Lattice constant a: calculated and measured

Ti3Cu (P4/mmm)
- calculated, r²SCAN: 2.887 Å
- lab: 4.158 Å (tetragonal)

HoNi9In2 (P4/mbm)
- calculated, GGA-PBE: 8.213 Å
- lab: 8.197 Å (YNi9In2 type)

BaZnPb (P63/mmc)
- calculated, r²SCAN: 4.82 Å
- lab: 4.801 Å (diffraction)

L12 PdCu3
- calculated, AM05: 3.653 Å
- calculated, PBE0: 3.712 Å
- calculated, r²SCAN: 3.672 Å
- calculated, GGA-PBE: 3.72 Å
- calculated, DFT-LDA: 3.612 Å
- calculated, GGA-PBEsol: 3.656 Å
- calculated, HSE: 3.713 Å
- calculated, optB88-vdW: 3.718 Å
- lab: 3.722 Å (L1_2)
- lab: 3.65 Å (L1_2)
- lab: 3.7 Å (L1_2 (AuCu3 type), composition approximate)

Cs2TaCl6 (I4/mmm)
- calculated, GGA-PBE: 7.509 Å
- lab: 7.289 Å (tetragonal, 4 K, powder XRD refinement)

KSmS2 (R-3m)
- calculated, GGA-PBEsol: 4.108 Å
- lab: 4.107 Å (α-NaFeO2 type, X-ray diffraction)
- lab: 4.117 Å (single crystal, single-crystal X-ray diffraction)

NaReF6 (Fm-3m)
- calculated, r²SCAN: 8.304 Å
- calculated, GGA-PBEsol: 8.363 Å
- lab: 8.18 Å (powder X-ray diffraction)

PrZnSbO (P4/nmm)
- calculated, GGA-PBEsol: 4.08 Å
- calculated, DFT-LDA: 4.05 Å
- lab: 4.176 Å (powder, 293 K, X-ray diffraction)
- lab: 4.188 Å (293 K, Guinier powder X-ray diffraction)